PBE gives NiPdPt [P6$_3$mc] a net magnetic moment μ of 0.5 Bohr magnetons per atom.
r2SCAN predicts that UOs$_2$Si$_2$ [I4/mmm] (non-spin-polarized) has a density of 13.74 g/cc, an atomisation energy per atom of 6.78 eV atom⁻¹ and a D(E$_F$) of 0.549 per eV per atom.
PBE predicts that Bi$_2$Ge$_2$Sb$_2$Te$_5$ [R$\bar{3}$m] has a density of 6.83 g/cc, a decomposition energy (negative if stable) of 23 meV atom⁻¹, an atomisation energy per atom of 2.85 eV atom⁻¹ and a D(E$_F$) of 0.018 per eV per atom.
r²SCAN+U gives PbNi$_2$F$_6$ [P4$_2$/mnm] a net magnetic moment μ of 0.0 Bohr magnetons per atom.
r2SCAN predicts that CaGdZr$_3$N$_5$ [R3m] has a formation energy of -1.9 eV atom⁻¹.
DD-RSH-CAM with spin-orbit coupling gives chalcopyrite LiAlTe$_2$ a calculated energy gap of 3.4 eV.
r2SCAN predicts that ZnFe2TcO6 [R32] has a calculated energy gap of 1.3 eV.
PBE predicts that RbBrCl4 [I4/mcm] has a formation energy of -0.7 eV atom⁻¹.
r²SCAN+rVV10 predicts that La3NbS6 [R-3c] has a V/N of 23 Å3/atom.
r2SCAN gives LuYH$_4$ [P4/mmm] a formation energy of -0.8 eV atom⁻¹.
HSE06 gives double perovskite Ba$_2$CaWO$_6$ [Fm$\bar{3}$m] a V/N of 15 Å3/atom. In the lab, Ba2CaWO6 (I4/m) shows a volume of 14.81 Å³/atom (diffraction).
r²SCAN+rVV10 gives CsCl-type TlI [Pm-3m] a density of 7.50 g/cc, a decomposition energy (negative if stable) of 9 meV atom⁻¹ and an atomisation energy per atom of 2.62 eV atom⁻¹. Experiment gives it a density of 7.45 g/cm³ (cubic, calculated from unit cell) and a cohesive energy of 98.9 kcal/mol (CsCl type).
r2SCAN predicts that W$_2$KrTe$_4$ [P$\bar{3}$m1] has a V/N of 30 Å3/atom.
HSEsol gives Al$_2$Se$_3$ [Cc] a calculated lowest direct bandgap of 3.10 eV and a density of 3.97 g/cc. In experiments on Al2Se3 (defect wurtzite, P63mc), the band gap is 3.1 eV (300 K). In experiments on Al2Se3 (α), the density is 3.91 g/cm³.
r2SCAN gives ThMn2B2 [I4/mmm] (remark: the magnetic order is undecided) a max. atomic moment of 1.94 μ_B, a saturation magnetization of 0.65 T, a magnitude of the spin polarization at the Fermi level of 42 % and a FM stabilisation energy against the most favourable competing order of 4.9 meV per magnetic atom.
r²SCAN+rVV10 predicts that BaHgTe$_2$ [R$\bar{3}$m] has a V/N of 53 Å3/atom.